Calculated properties

1. Cs2Cd2O3 [P21/c], interstitial O: r2SCAN meta-GGA binding energy of a single interstitial O atom -0.25 eV, relaxation volume of one O interstitial 19.1 Å³, change in the cell's net magnetic moment due to a single oxygen interstitial 0.00 Bohr magnetons
2. Au5Al6O12 [Amm2, #38]: r2SCAN meta-GGA bulk modulus 175 GPa
3. AgCuAl2Te4 [I-4, #82]: HSE06+D3 computed minimum direct band gap 2.33 eV, computed band-gap energy (incl. SOC) 2.12 eV, crystallographic density D_x 5.51 g cm⁻³, energy above the lowest-energy combination of other phases 6 meV/atom
4. lead aluminate [Ama2, #40]: r2SCAN meta-GGA electronic part of the relative permittivity at the r²SCAN level 3.55
5. Ti4GaC3Te [R3m, #160]: r2SCAN meta-GGA bulk modulus 155 GPa
6. normal spinel magnesium gallium oxide: HSE06 hybrid DFT computed minimum direct band gap 5.15 eV, crystallographic density D_x 5.22 g cm⁻³, energy above the lowest-energy combination of other phases 17 meV/atom [measured: density = 5.317 g/cm³ (spinel, single crystal, X-ray density)]
7. KAg3Zn2Cl8 [Pmn2_1, #31]: r2SCAN meta-GGA cell volume per atom 26.3 Å³ per atom
8. Sr8Sb5Br [I-4]: r²SCAN+rVV10 crystallographic density D_x 4.71 g cm⁻³, energy above the lowest-energy combination of other phases 7 meV/atom, E_coh per atom 3.63 eV atom⁻¹
9. Li2Cd3S4 [P42/nmc]: r²SCAN+rVV10 crystallographic density D_x 4.05 g cm⁻³, E_coh per atom 3.17 eV atom⁻¹
10. LiMgAl2(112) surface [I4/mmm, #139]: r2SCAN meta-GGA workfunction 3.96 eV
11. HfAs2 [Pnma]: r2SCAN meta-GGA crystallographic density D_x 9.70 g cm⁻³, energy above the lowest-energy combination of other phases -29 meV/atom, E_coh per atom 4.90 eV atom⁻¹, DOS at E_F 0.09 per eV per atom
12. Ca3Sn2O7 [Cmc2_1, #36]: r2SCAN meta-GGA crystallographic density D_x 4.99 g cm⁻³, energy above the lowest-energy combination of other phases 25 meV/atom, E_coh per atom 5.33 eV atom⁻¹
13. Zr2InC [Cmcm, #63]: r2SCAN meta-GGA E_f -0.76 eV atom⁻¹
14. VMo2B4(010) surface [Immm, #71]: r2SCAN meta-GGA workfunction 4.19 eV
15. RbGa5 [Pmn21]: r²SCAN+rVV10 cell volume per atom 23.8 Å³ per atom
16. α-silver vanadium trioxide, substitutional Si impurity at the vanadium site (Si_{V}): the study of a defect (r²SCAN, against HSE06's band edges) E_form (mid-gap Fermi level, growth conditions favoring the defect) 1.03 eV
17. InAlSe3 [Cc, #9]: r2SCAN meta-GGA E_f -0.85 eV atom⁻¹
18. MgScO(BO3) [Pnma]: a hybrid's calculation of manganese's light (HSE06 ΔSCF on r²SCAN+U's structure, scaled to measurement) Mn²⁺ emission energy 1.87 eV
19. TiNb2S6 [P6_3/mcm, #193]: r²SCAN+rVV10 E_f -1.25 eV atom⁻¹
20. MgScInS4(001) surface [P4_122, #91]: r²SCAN+rVV10 surface energy per unit area 0.73 J m⁻²
21. LiThCu4 [Cmmm, #65]: r2SCAN meta-GGA E_f -0.08 eV atom⁻¹
22. MoSi2-type Zr2Pd [I4/mmm], (001) surface: r2SCAN meta-GGA workfunction 4.27 eV
23. Zr2Nb2Mn3Fe3Si2 [P-6m2]: r2SCAN meta-GGA mean formation energy of a set of vacancies 2.61 eV
24. 4H-barium manganese trioxide [P6_3/mmc, #194]: HSE06 hybrid DFT computed minimum direct band gap 3.41 eV
25. SnSe2 [Fd-3m]: r²SCAN+rVV10 (remark: with most of the surface rearranged) weighted surface energy γ̄ (Wulff shape) 0.42 J m⁻², flatness of the minimum-surface-energy crystal shape 1, equilibrium crystal shape (ECS) elongation 1, degree of sphericity of the equilibrium crystal habit 0.97, nanoparticle formation energy (size 5 nm) -0.350 eV atom⁻¹
26. Ca5LaGe3 [P3m1, #156]: DFT (PBEsol) crystallographic density D_x 3.41 g cm⁻³, DOS at E_F 0.54 per eV per atom
27. Rb2MgBr4 [I4/mmm, #139]: HSE06 hybrid DFT computed electronic band gap 5.04 eV
28. Y2Be2O5 [C2/c, #15]: r2SCAN meta-GGA bulk modulus 164 GPa
29. BaTe4 [P2_1/c, #14]: r2SCAN meta-GGA computed electronic band gap 1.08 eV
30. Sc15HfO24 [R-3]: r2SCAN meta-GGA modulus of rigidity 85 GPa, Young's modulus (Y) 220 GPa
31. CeIn7(BO3)8 [R-3, #148]: HSE06 hybrid DFT computed electronic band gap 2.47 eV
32. strontium thorate [R3c, #161]: r²SCAN, at 0 K, by one route P_s 36.6 μC/cm2